DFT results

According to vdW-DF-C09, FeSi-type PtAl (12 GPa) has a cell volume per atom of 14 Å³ per atom.
According to SevenNet-0 (machine-learned potential), GeHfO₄ in #187 has a cell volume per atom of 26 Å³ per atom. As measured, GeHfO4 (I41/a) has a volume of 10.34 Å³/atom (diffraction).
At the GGA-PBE level, In5PAs4 in I-4m2 (+3% biaxial strain in the (001) plane) shows a cell volume per atom of 30 Å³ per atom.
At the GGA-PBEsol level, Cs₂PbCdBr₆ in #123 shows a cell volume per atom of 37 Å³ per atom.